| Crystal | Symmetry | System | Theory | Remark | Result | experimental value |
|---|---|---|---|---|---|---|
| KLaSiS4 | P21/m | -1.5% uniaxial strain along [100] | PBEsol | doubtful | orientationally averaged effective hole mass (harmonic average) 0.626 mₑ | - |
| InF3 | Pm-3m | -1% biaxial strain in the (110) plane | PBE | - | E_strain 1.912 meV/atom; average in-plane stress (σxx + σyy)/2 (tensile > 0) -1.383 GPa | - |
| Ti2IrCu | P4/mmm | - | PET-OMat-S (machine-learned potential) | - | formation energy per atom -0.48 eV/atom | - |
| high quartz (silica) | - | +1% axial strain in the [0001] direction | PBEsol | doubtful | orientationally averaged effective hole mass (harmonic average) 2.896 mₑ | - |
| tungsten disulfide (WS2) | #194 | +3% axial strain in the [1-100] direction | LDA | without LO-TO splitting | highest-frequency Γ mode without LO–TO splitting 437 1/cm | unstrained WS2 (P63/mmc): highest zone-centre phonon = 438.3 cm⁻¹ (powder, 300 K, infrared reflectance) |
| C2 Nb1 Ti1 | #123 | - | PBE | - | second-order elastic constant C13 110.9 GPa; second-order elastic constant C33 625.5 GPa; second-order elastic constant C44 185.4 GPa; VRH Poisson's ratio 0.201; longitudinal wave velocity of the polycrystalline aggregate 9.348 km/s; shear sound speed (polycrystalline) 5.716 km/s | - |
| CsCl-type ruthenium aluminide | - | - | r2SCAN | - | volume 13.3 Å^3/atom | volume = 13.39 Å³/atom (diffraction) |
| Al1 B4 Sb5 | #44 | - | PBE | - | volumetric mass density 5.505 g/cm^3; average nearest-neighbor distance ⟨dNN⟩ 2.333 Å; lattice constant a 3.844 Å; lattice constant b 19.44 Å; unit-cell parameter c 5.482 Å; mean distance d_avg of the 4 nearest atoms from the B site 2.319 Å | - |
| cesium platinum iodide (Cs2PtI6) | #225 | biaxial ε∥ = +2.4%, (111) plane | HSE06@PBE | - | theoretical direct gap Eg,dir 1.389 eV | unstrained Cs2PtI6 (Fm-3m): optical gap = 1.3 eV (powder, UV-vis-NIR with integrating sphere) |
| α-Ta2C | P-3m1 | +2.4% biaxial strain in the (0001) plane | LDA | - | lowest zone-centre optic mode frequency (negative when imaginary) 125.1 1/cm | - |
| TaSbO5 | I4mm | - | CHGNet 0.3.0 (machine-learned potential) | - | lowest zone-centre optic mode frequency (negative when imaginary) 78.97 1/cm | - |
| Ga4 N3 P1 | #156 | - | r2SCAN+rVV10 | doubtful: it includes the strain energy of another functional's geometry | formation energy per atom -0.47 eV/atom | - |
| sodium hydride (NaH) | #225 | - | AM05 | - | orientationally averaged effective hole mass (harmonic average) 1.417 mₑ | - |
| Co2 Ge1 S2 Se1 | #4 | biaxial ε∥ = +2.4%, (010) plane | PET-OMat-S (machine-learned potential) | - | E_strain 15.13 meV/atom; average in-plane stress (σxx + σyy)/2 (tensile > 0) 6.564 GPa | - |
| stannite copper cobalt germanium sulfide | - | - | PBEsol | not the ground state | magnetic moment 0.33 μB per atom | - |
| Al2Se3 | P-3m1 | - | HSE06@PBE | - | theoretical VBM–CBM gap 1.03 eV | Al2Se3 (defect wurtzite, P63mc): band gap = 3.1 eV (300 K) |
| Nb1 S4 Sn1 | #164 | - | r2SCAN+D3(BJ) | - | lattice constant a 3.523 Å; unit-cell parameter c 11.75 Å; volumetric mass density 4.467 g/cm^3; average nearest-neighbor distance ⟨dNN⟩ 2.517 Å | - |
| ordered GeSe0.5Te0.5 | #8 | +0.75% axial strain in the [010] direction | PBEsol | - | volume 24.1 Å^3/atom | - |
| ordered Mo0.5W0.5 | #156 | - | r2SCAN | - | theoretical VBM–CBM gap 0.00 eV | - |
| CaTi2Sn2 | P4/nmm | - | PBE | - | theoretical VBM–CBM gap 0.00 eV | - |
| Au2 P2 Pb1 | #63 | biaxial ε∥ = +0.75%, (001) plane | PBEsol | - | average DOS within approximately ±0.2 eV of the Fermi level 0.322 states/eV per atom; E_strain 1.215 meV/atom; average in-plane stress (σxx + σyy)/2 (tensile > 0) 1.311 GPa | - |
| Si2 Ta1 Ti1 | #187 | - | PBE | - | volume 15.6 Å^3/atom | - |
| Cr1 S2 Se2 W1 | #156 | biaxial ε∥ = -1%, (0001) plane | PBE+D3(BJ) | - | volume 17.5 Å^3/atom | - |
| Ru1 Si4 Ti1 | #166 | - | MACE-MPA-0 (machine-learned potential) | - | volume 15.3 Å^3/atom | - |